First-principles data

Within DFT-PBE, Ni5 Pd1 Sn2 (Pmm2) ([100]–[010] shear strain: +4.5%) is found to have a mean distance to the nearest neighbour of 2.572 Å, a shortest distance from Ni to its first shell of neighbours of 2.547 Å and a longest distance from Ni to its first shell of neighbours of 2.897 Å.
Within DFT-PBE, pyrochlore yttrium hafnate (Fd-3m) (+1% [110] uniaxial strain, lateral dimensions fixed) is found to have an energy relative to the unstrained cell of 1.029 meV/atom and a uniaxial stress, positive in tension of 2.838 GPa.
Within TPSS, B2NSb (R3m) is found to have a density of states within about 0.2 eV of the Fermi level of 0.199 states/eV per atom and a mean Fermi velocity of 4.588 10⁵ m/s.
B4 Ga1 N3 P2 (R3m) ((0001) plane strained biaxially by +3%) was studied in DFT-PBEsol, where its energy relative to the unstrained cell equals 23.13 meV/atom and its mean in-plane stress, positive in tension equals 12.80 GPa.
Within DFT-PBEsol, As1 W1 (P63mc) (remark: doubtful) is found to have a mean Fermi velocity of 3.532 10⁵ m/s.
lithium cesium chromate (F-43m) ((111) plane strained biaxially by +3%) was studied in DFT-PBE, where its energy relative to the unstrained cell equals 6.859 meV/atom and its mean in-plane stress, positive in tension equals 1.759 GPa.
Within DFT-HSE06, Cd4 S1 Se2 Te1 (P3m1) ((0001) plane strained biaxially by +2%) is found to have a calculated band gap of 0.78 eV.
Within DFT-HSE06, S6 Sn2 Ti1 (P-3m1) (with the lattice vectors of TiSn2Se6) is found to have a calculated smallest direct gap of 1.402 eV.
Within DFT (LDA), thortveitite-type manganous pyrophosphate (C2/m) ((100) plane strained biaxially by +1%) is found to have a net magnetic moment of 0.91 μB/atom.
Al4SbN3 (Cm) was studied in r2SCAN+D4, where its volume equals 14.7 Å³/atom.
Within DFT (LDA), cadmium(II) sulfide (Fm-3m) (with the lattice vectors of CaS) is found to have a calculated band gap of 0.00 eV. Experiment gives unstrained CdS (P63mc) a band gap of 2.5 eV.
barium aluminum niobate (Fm-3m) was studied in HSE06@PBE, where its calculated band gap equals 4.87 eV.
Within SevenNet-l3i5 (machine-learned potential), Cd3 S4 Sn1 (Cmmm) is found to have a formation energy of -0.47 eV/atom.
Within PET-OMat-S (machine-learned potential), ThAu2Al2 (P4/nmm) (+1.5% biaxial strain in the (110) plane) (remark: without LO-TO splitting) is found to have a highest zone-center phonon frequency of 319 cm-1.
Within DFT-r2SCAN, Ga1 In1 O3 (P63/mmc) is found to have a hole mass (harmonic mean over directions) of 1.599 m_e.
Al1 Ga3 O6 (Cm) (+2% [001] uniaxial strain, lateral dimensions fixed) was studied in HSE06@PBE, where its calculated band gap equals 4.29 eV. As measured, Al0.5Ga1.5O3 (alloy, monoclinic beta, C2/m) has a band gap of 5.15 eV (film, XPS energy loss onset).
Within DFT (LDA), PbGeO2 (P4/nmm) is found to have a lowest optical phonon at the zone centre (negative if imaginary) of -66.26 cm⁻¹.
Co3 Ge1 Nb3 Si2 (P-6) was studied in SevenNet-l3i5 (machine-learned potential) (remark: without LO-TO splitting), where its highest zone-center phonon frequency equals 429 cm-1.
TaWCo (P3m1) was studied in DFT-PBEsol, where its density of states within about 0.2 eV of the Fermi level equals 1.183 states/eV per atom, its mean Fermi velocity equals 3.008 10⁵ m/s, its spin polarisation near the Fermi level equals -13.14 % and its largest spin moment on one atom equals 0.822 μB.
N4 Nb2 Ti1 Zr1 (C2/m) (+2% uniaxial deformation along [100]) was studied in DFT-PBE, where its longest distance from Ti to its first shell of neighbours equals 2.228 Å and its mean transverse strain equals -0.603 %.
Ba2 O6 Sn1 Ti1 (Fm-3m) (-2% uniaxial deformation along [001]) was studied in rigid-ion Morse (force field), where its volume equals 13.3 Å³/atom.
As1 Ga1 In2 P2 (Imm2) was studied in DFT-r2SCAN, where its lattice constant a equals 4.116 Å, its lattice constant b equals 12.31 Å, its lattice constant c equals 5.838 Å, its density equals 4.898 g/cm³ and its mean distance to the nearest neighbour equals 2.444 Å.
Within DFT-PBE, Ge6 O8 Si1 (P63mc) (remark: doubtful: it includes the strain energy of another functional's geometry) is found to have a formation energy of -1.38 eV/atom.
Within DFT (LDA), orthorhombic iron disulphide (+1.6% uniaxial deformation along [001]) is found to have a lowest optical phonon at the zone centre (negative if imaginary) of 211.6 cm⁻¹.
Within DFT-PBEsol, Mo3 Te3 Tl1 (P63/m) (-2.4% uniaxial deformation along [0001]) is found to have a calculated band gap of 0.00 eV.
Within DFT-PBE, Cd1 Hg1 S2 (R3m) (+0.5% uniaxial deformation along [11-20]) is found to have a lowest optical phonon at the zone centre (negative if imaginary) of 31.49 cm⁻¹.
Within DFT-PBE, delta-WN (P-6m2) is found to have a lowest optical phonon at the zone centre (negative if imaginary) of 450.7 cm⁻¹.
Within DFT-PBEsol, C4 Ru1 Sc3 (Immm) is found to have a density of states within about 0.2 eV of the Fermi level of 0.353 states/eV per atom.
A two-dimensional (2D) nanosheet of Hf2 S1 Se2 Te1 (-0.8% in-plane biaxial strain) was studied in DFT-PBEsol (remark: doubtful), where its work function equals 4.95 eV.
tantalum(V) oxide (Pmm2) (+3% [010] uniaxial strain, lateral dimensions fixed) was studied in DFT-PBEsol, where its mean distance to the nearest neighbour equals 1.942 Å, its shortest distance from O to its first shell of neighbours equals 1.921 Å and its longest distance from O to its first shell of neighbours equals 2.163 Å.
Within DFT-PBEsol, TiWCP (R3m) (+3.6% biaxial strain in the (10-10) plane, other dimensions held) is found to have a mean distance to the nearest neighbour of 2.231 Å, a shortest distance from Ti to its first shell of neighbours of 2.111 Å and a longest distance from Ti to its first shell of neighbours of 2.142 Å.
Within DFT-PBEsol, B2AsSb (P3m1) (remark: without LO-TO splitting) is found to have a highest zone-center phonon frequency of 671 cm-1.